| Crystal | Space group | Case | Theory | Remark | Work function [eV] | lab value |
|---|---|---|---|---|---|---|
| Pd | Fm-3m | (111) surface, 17.9 Å film | PW91 | - | 5.29 | work function 5.44 eV ((111) face) |
| orthorhombic Ge1 Ir1 Ni1 Si1 (0 1 0) surface | Pmc2<sub>1</sub> | 11.8 Å thick film | rev-vdW-DF2 | - | 5.04 | - |
| Zr | Fm-3m | (001) surface, 6.8 Å film | PBE | - | 3.77 | Zr (phase not stated): work function 4.12 eV (Richardson value, thermionic emission) |
| hexagonal Ba1 S3 Ta1 (10-10) surface | P6<sub>3</sub>/mmc | 5.9 Å thick film | PBEsol | - | 2.93 | - |
| hexagonal Ba1 Si2 (11-20) surface | P6/mmm | 4.1 Å thick film | PBEsol | - | 3.29 | - |
| MnP-type CoP (0 0 1) surface | - | 13.7 Å thick film | PBEsol | - | 5.08 | - |
| Ge1 In2 Te4 | - | neutral Ge-on-In antisite defect in a sheet, 28-site supercell | r2SCAN | doubtful | 5.40 | - |
| orthorhombic C3 Mo1 Si2 (0 1 0) surface | Imm2 | 14.5 Å thick film | PBE | - | 5.21 | - |